{"compound": "Ba2Sr2PbGeS8", "space_group": "Pm", "method": "HSE06", "reflectance R at λ = 589 nm [%]": 17.08, "index of refraction at 589 nm": 2.409, "optical constant k at λ = 589 nm": 0.000, "index of refraction at 193 nm": 2.542, "optical constant k at λ = 193 nm": 1.361}
{"compound": "vanadium molybdenum nitride (VMoN2)", "space_group": "Pmm2", "method": "r²SCAN", "V/N [Å^3/atom]": 9.3}
{"compound": "scandium thallium sulfide (ScTl5S4)", "space_group": "C2/m", "system": "2D form, 1 ML", "method": "HSE06+BSE", "ground-state direct-exciton binding energy [eV]": 0.532}
{"compound": "Ti-Au-Al-Ga compound Ti2Au2Al3Ga", "space_group": "Fmmm", "method": "r²SCAN", "avg. distance from Ga to its 12 NNs [Å]": 2.814}
{"compound": "Ti5Ge2Sb", "space_group": "I4/mcm", "system": "neutral antisite Ge on the Ti sublattice (Ge_Ti) (11-fold site), supercell of 32 atoms", "method": "r²SCAN", "average outward relaxation of the first-neighbor shell around the defect [Å]": 0.019, "maximum host-atom displacement [Å]": 0.162}
{"compound": "rock-salt magnesium selenide", "space_group": "Fm-3m", "system": "P substitutional on Mg (P_Mg), 1 out of 16", "method": "GGA-PBEsol", "total magnetic moment per cell [μ_B]": 0.999, "largest atomic spin magnetic moment [μ_B]": 0.304}
{"compound": "sodium rhodium sulfide (NaRhS2)", "space_group": "P-3m1", "system": "(11-20)-oriented surface, film thickness 5.4 Å", "method": "LDA", "vacuum work function [eV]": 4.76}
{"compound": "hafnium niobium carbide (Hf4NbC4)", "space_group": "I4/m", "system": "neutral Ne interstitial (Ne_i), supercell of 36 atoms", "method": "r²SCAN", "D(E) averaged from about 0.4 eV below to about 0.4 eV above EF [states/eV per atom]": 0.327}
{"compound": "NiAs-type titanium monoselenide", "system": "S substitutional on Se (S_Se), 1 out of 18", "method": "r²SCAN", "ΔE_sub [eV]": -0.71}
{"compound": "CaNi4Sb2", "space_group": "P42/mnm", "method": "PBEsol+DMFT", "largest long-lived d-shell local moment in the paramagnetic state [μ_B]": 0.138, "largest instantaneous d-electron local moment [μ_B]": 0.982, "quasiparticle mass renormalization": 1.544}
{"compound": "potassium iron molybdenum oxide (KFeMo2O8)", "space_group": "P-3m1", "system": "(10-10)-oriented surface, film thickness 9.8 Å", "method": "LDA+U", "ionization potential [eV]": 5.35}
{"compound": "Ti-Ni-Sn compound Ti2Ni2Sn", "space_group": "P42/mnm", "system": "(100)-oriented surface, film thickness 6.7 Å", "method": "HISS", "vacuum work function [eV]": 3.76}
{"compound": "titanium molybdenum germanide (TiMoGe4)", "space_group": "C2/m", "system": "Zr substitutional on Ti (Zr_Ti), 1 out of 6", "method": "r²SCAN", "D(E) averaged from about 0.4 eV below to about 0.4 eV above EF [states/eV per atom]": 0.355}
{"compound": "MgHf2O5", "space_group": "Cmcm", "method": "r²SCAN", "cell length a [Å]": 3.939, "length of lattice vector b [Å]": 10.26, "unit-cell edge length c [Å]": 10.36, "ρ_calc [g/cm^3]": 7.315, "nearest-neighbor distance averaged over all atoms [Å]": 2.008, "avg. distance from Mg to its 6 NNs [Å]": 2.140}
{"compound": "Pd-Cu compound Pd3Cu7", "space_group": "C2/m", "system": "(100)-oriented surface, film thickness 19.3 Å", "method": "BEEF-vdW", "remark": "doubtful: it includes the strain energy of another functional's geometry", "E_surf [J m-2]": 1.45}
{"compound": "Ca2Bi2Se5", "space_group": "P-3m1", "system": "Cd substituting for Bi, 1 in 8", "method": "r²SCAN+D3(BJ)-ATM", "ΔE_sub [eV]": 0.61}
{"compound": "Mo-Pt compound MoPt5", "system": "(010)-cut slab, thickness ≈ 12 Å, Ni substituted for the outermost Pt", "method": "GGA-PBEsol", "nearest-neighbor distance averaged over all atoms [Å]": 2.570, "z_max − z_min of the atomic positions [Å]": 9.064, "minimum distance d_min from a substitution site to any atom in the rest of the slab [Å]": 2.477}
{"compound": "Ru-Rh-Pt compound RuRh2Pt6", "space_group": "C2/m", "system": "(010)-oriented surface, film thickness 7.7 Å", "method": "r²SCAN", "nearest-neighbor distance averaged over all atoms [Å]": 2.674, "height difference between the highest and lowest nuclei in the film [Å]": 5.786, "shortest nearest-neighbor distance [Å]": 2.645}
{"compound": "orthorhombic vanadium pentoxide", "space_group": "Pmmn", "system": "Fe substitutional on vanadium (Fe_V), 1 out of 8", "method": "HSE06", "calculated largest gap near EF [eV]": 2.571, "calculated HOMO-LUMO gap [eV]": 2.571, "total magnetic moment per cell [μ_B]": 3, "largest atomic spin magnetic moment [μ_B]": 2.090, "expt.": "undoped V2O5 (orthorhombic layered (Pmmn)): optical gap 2.24 eV (optical transmission)"}
{"compound": "barium indium phosphide (BaInP)", "space_group": "P4/nmm", "method": "GGA-PBEsol", "cell length a [Å]": 4.507, "unit-cell edge length c [Å]": 9.352, "ρ_calc [g/cm^3]": 4.949, "nearest-neighbor distance averaged over all atoms [Å]": 2.706, "avg. distance from Ba to its 5 NNs [Å]": 3.193}
{"compound": "La2YSn", "space_group": "P4/mmm", "system": "Pb substituting for Sn, 12.5% Pb", "method": "LDA", "D(E) averaged from about 0.4 eV below to about 0.4 eV above EF [states/eV per atom]": 1.175}
{"compound": "La-Ni-Ga compound La2Ni2Ga", "space_group": "Cmmm", "system": "(100)-oriented surface, film thickness 7.9 Å", "method": "r²SCAN", "vacuum work function [eV]": 2.85}
{"compound": "magnesium cadmium zinc selenide (Mg2CdZnSe4)", "space_group": "I-42m", "system": "(100)-oriented surface, film thickness 8.9 Å", "method": "GGA-PBEsol", "electron affinity [eV]": 5.42}
{"compound": "CaSb2F12", "space_group": "P-1", "method": "rVV10", "bulk modulus [GPa]": 18}